Simulation summary

compound & symmetry & system & method & remark & calculated E$_{g}$^dir [eV] & measured \\
\hline
(110)-oriented 3C-carborundum surface & F$\bar{4}$3m, #216 & film thickness: 15.4 Å, termination: H & HSE06@PBE & - & 2.639 & bulk SiC (cubic, F-43m): smallest direct gap = 6.0 eV (300 K) \\
(11$\bar{2}$0)-oriented CdPbSeTe surface & R3m, #160 & 8.5-Å-thick slab & HSE06 & - & 2.132 & - \\
(001)-oriented ZnSnSi$_{2}$O$_{6}$ surface & C2/c, #15 & 5.1-Å-thick slab & GGA-PBEsol & - & 4.015 & - \\
HfSSe & C2/m & sheet, 3 layers & HSE06@PBE & - & 1.666 & - \\
(11$\bar{2}$0)-oriented ZnCd$_{2}$MgS$_{4}$ surface & P3m1, #156 & 10.0-Å-thick slab & PW91 & - & 2.337 & - \\
Al$_{2}$InP$_{3}$ & P3m1, #156 & - & PBE0@PBE & - & 3.403 & - \\
Sb3GaSeS3Te2 & Cm & sheet, 2 layers & r²SCAN+D4 & - & 0.252 & - \\
CuInTe2 & P-4m2 & - & r²SCAN+D3(BJ) & doubtful: the gap is so narrow that the bands may be crossed or inverted & 0.210 & CuInTe2 (chalcopyrite, I-42d): band gap = 1.01 eV \\
zinc-blende GaAs & F-43m & (110) surface, 14.3 Å film & r²SCAN & - & 1.323 & bulk GaAs (F-43m): band gap = 1.4 eV (300 K) \\
(001)-oriented rutile hafnium dioxide surface & - & 4.8-Å-thick slab & HSE06@PBE & - & 4.092 & bulk HfO2 (monoclinic, P21/c): smallest direct gap = 5.61 eV (powder, 300 K, diffuse reflectance) \\
CdZn$_{2}$Mg$_{3}$Te$_{6}$ & P31m, #157 & - & PBE0@PBE & - & 2.818 & - \\
InS & P-6m2 & sheet, 2 layers & r²SCAN+D3(BJ) & - & 1.865 & bulk InS (β, orthorhombic): smallest direct gap = 2.58 eV \\
(110)-oriented elemental silicon-I surface & - & film thickness: 13.6 Å, termination: H & HSE06 & - & 1.580 & bulk Si (Fd-3m): smallest direct gap = 3.48 eV \\
BiSbTe$_{3}$ & R3m, #160 & two-dimensional crystal, 1-layer & HSE06 & - & 1.383 & - \\
GaAl2P3 & Imm2 & (010) surface, 17.5 Å film & GGA-PBE & - & 1.703 & - \\
(110)-oriented SnGe surface & F$\bar{4}$3m, #216 & film thickness: 8.8 Å, termination: H & GGA-PBE & - & 0.579 & - \\
(100)-oriented SnGeO$_{4}$ surface & Cmmm, #65 & 6.5-Å-thick slab & WC & - & 0.839 & - \\
BiSb$_{3}$Se$_{2}$Te$_{4}$ & Cm, #8 & two-dimensional crystal, 2-layer stack & HSE06@PBE & - & 0.705 & - \\
InGaS2 & R3m & - & HSE06@PBE & - & 1.639 & - \\
(010)-oriented CdAs surface & Pbca, #61 & 3.9-Å-thick slab & GGA-PBEsol & - & 1.008 & - \\
(001)-oriented pyrite-type stannic oxide surface & - & 7.7-Å-thick slab & PBE+D3 & - & 0.550 & bulk SnO2 (P42/mnm): band gap = 3.6 eV (bulk) \\
(11$\bar{2}$0)-oriented LiSbTe$_{2}$ surface & P$\bar{3}$m1, #164 & 8.5-Å-thick slab & r²SCAN+rVV10 & - & 0.746 & - \\
Al$_{5}$P$_{2}$As$_{3}$ & R3m, #160 & - & HSE06 & - & 2.834 & - \\
α-V2O5 & Pmmn & (010) surface, 11.6 Å film & r²SCAN & - & 1.850 & bulk V2O5 (Pmmn): smallest direct gap = 2.3 eV (powder, diffuse reflectance) \\
(001)-oriented sodium orthothiostannate surface & P$\bar{4}$2$_{1}$c, #114 & 7.0-Å-thick slab & WC & - & 2.138 & - \\
Ca2Ge2Se3Te3 & Cm & (010) surface, 7.2 Å film & GGA-PBEsol & - & 0.527 & - \\
corundum-type indium sulphide & - & - & HSE06@PBE & - & 1.346 & In2S3 (β, I41/amd): smallest direct gap = 2.03 eV (300 K, optical) \\
cubic cadmium(II) telluride & - & - & vdW-DF & - & 0.853 & band gap = 1.49 eV (zincblende, 298 K, direct) \\
(010)-oriented GaAl$_{2}$In$_{3}$N$_{6}$ surface & Cm, #8 & 5.0-Å-thick slab & PBE0@PBE & - & 2.316 & - \\
caesium chloride & - & film, in (001) orientation,, approximately 14 Å thick & HSE06 & - & 5.855 & - \\
(111)-oriented carbon surface & Fd$\bar{3}$m, #227 & film thickness: 6.2 Å, termination: H & HSE03 & - & 3.494 & bulk C (diamond, Fd-3m): smallest direct gap = 7.12 eV (single crystal, 133 K, reflectance) \\
(11$\bar{2}$0)-oriented SnSiC$_{2}$ surface & P6$_{3}$mc, #186 & 8.4-Å-thick slab & HSE06 & - & 1.116 & - \\